{"compound": "monoclinic Rh2In5", "space_group": "C2/m, monoclinic", "method": "r2SCAN", "bulk modulus [GPa]": 95}
{"compound": "La3Ni4", "space_group": "Immm", "method": "r2SCAN", "bulk modulus [GPa]": 62}
{"compound": "monoclinic HfPdZn11", "space_group": "C2/m, monoclinic", "method": "r2SCAN", "bulk modulus [GPa]": 114}
{"compound": "tetragonal Tl2CdSnTe4", "space_group": "I-42m, tetragonal", "method": "r2SCAN+rVV10", "bulk modulus [GPa]": 27}
{"compound": "hexagonal NbIrAl", "space_group": "P-62m, hexagonal", "method": "r2SCAN", "bulk modulus [GPa]": 221}
{"compound": "Zr2As2SeS", "space_group": "Imm2", "method": "r2SCAN", "bulk modulus [GPa]": 103}
{"compound": "HoRh2", "space_group": "Fd-3m", "method": "r2SCAN", "bulk modulus [GPa]": 172}
{"compound": "orthorhombic MgAg3Zn4", "space_group": "Immm, orthorhombic", "method": "r2SCAN", "bulk modulus [GPa]": 92}
{"compound": "La2PdZn5", "space_group": "Cmcm", "method": "r2SCAN", "bulk modulus [GPa]": 74}
{"compound": "D022-ScAl3", "space_group": "I4/mmm", "method": "r2SCAN", "bulk modulus [GPa]": 90, "measured": "ScAl3 (L12 ordered cubic, Pm-3m): bulk modulus 91.5 GPa (298 K)"}
{"compound": "orthorhombic ZrNb3C4", "space_group": "Cmmm, orthorhombic", "method": "r2SCAN", "bulk modulus [GPa]": 291}
{"compound": "orthorhombic Zr3PN6", "space_group": "Cmc21, orthorhombic", "method": "r2SCAN", "bulk modulus [GPa]": 208}
{"compound": "monoclinic Ba3NSe", "space_group": "C2/c, monoclinic", "method": "r2SCAN+rVV10", "bulk modulus [GPa]": 24}
{"compound": "monoclinic Ca2Rh2Zn3Ga", "space_group": "Cm, monoclinic", "method": "r2SCAN", "bulk modulus [GPa]": 66}
{"compound": "monoclinic Sr3GaIrO7", "space_group": "Cm, monoclinic", "method": "r2SCAN", "bulk modulus [GPa]": 125}
{"compound": "orthorhombic Pd3Bi2Sb", "space_group": "Cmcm, orthorhombic", "method": "r2SCAN", "bulk modulus [GPa]": 105}
{"compound": "tetragonal BaRhIn5", "space_group": "P4/mmm, tetragonal", "method": "r2SCAN", "bulk modulus [GPa]": 54}
{"compound": "rhombohedral ZrTi4Te8", "space_group": "R-3m, rhombohedral", "method": "r2SCAN+rVV10", "bulk modulus [GPa]": 48}
{"compound": "triclinic MgFeP2O7", "space_group": "P-1, triclinic", "method": "r2SCAN+U", "bulk modulus [GPa]": 64}
{"compound": "CsCl-type nickel monoaluminide", "method": "r2SCAN", "bulk modulus [GPa]": 178, "measured": "bulk modulus 166 GPa"}
{"compound": "MoOCl3", "space_group": "P21/c", "method": "r2SCAN+U+rVV10", "bulk modulus [GPa]": 15}
{"compound": "monoclinic Ag2Cr2SiS6", "space_group": "C2/m, monoclinic", "method": "r2SCAN", "bulk modulus [GPa]": 46}
{"compound": "cubic Y7Al", "space_group": "Fm-3m, cubic", "method": "r2SCAN", "bulk modulus [GPa]": 42}
{"compound": "SrNi2Ga2", "space_group": "P4/nmm", "method": "r2SCAN", "bulk modulus [GPa]": 86}
{"compound": "monoclinic Zr2Ru4Ga3", "space_group": "C2/m, monoclinic", "method": "r2SCAN", "bulk modulus [GPa]": 188}
{"compound": "orthorhombic Y2InSe", "space_group": "Cmcm, orthorhombic", "method": "r2SCAN+rVV10", "bulk modulus [GPa]": 73}
{"compound": "monoclinic Ba2Y3Se6", "space_group": "C2/m, monoclinic", "method": "r2SCAN+rVV10", "bulk modulus [GPa]": 49}
{"compound": "tetragonal Hf3MnCo2", "space_group": "P4/mmm, tetragonal", "method": "r2SCAN", "bulk modulus [GPa]": 158}
{"compound": "cubic Ni21Al2B6", "space_group": "Fm-3m, cubic", "method": "r2SCAN", "bulk modulus [GPa]": 242}
{"compound": "rhombohedral PaTa6Cl18", "space_group": "R-3, rhombohedral", "method": "r2SCAN+rVV10", "bulk modulus [GPa]": 20}
{"compound": "triclinic C6H9N5O4", "space_group": "P-1, triclinic", "method": "r2SCAN+rVV10", "bulk modulus [GPa]": 19}
{"compound": "cubic Ti4CN3", "space_group": "Pm-3m, cubic", "method": "r2SCAN", "bulk modulus [GPa]": 290}